crystal & space group & theory & average volume per atom [A^3/atom] & experimental value \\
\hline
ScAgSi & Pnma, #62 & r²SCAN & 18 & - \\
ScUO4 & P21/c & r2SCAN+U & 14 & - \\
Ba$_{3}$InGaSn$_{2}$ & Imm2, #44 & r²SCAN & 37 & - \\
TaVPd$_{4}$ & Pmmm, #47 & r²SCAN & 15 & - \\
Mn$_{3}$Co$_{4}$Al & I4/mmm, #139 & r²SCAN & 11 & - \\
C$_{2}$H$_{5}$LiS & P2$_{1}$/c, #14 & r2SCAN+rVV10 & 11 & volume = 11.26 Å³/atom (diffraction) \\
MgZr$_{4}$Zn$_{3}$ & P4/mmm, #123 & r²SCAN & 19 & - \\
EuNiSbH & P3m1, #156 & r²SCAN & 18 & - \\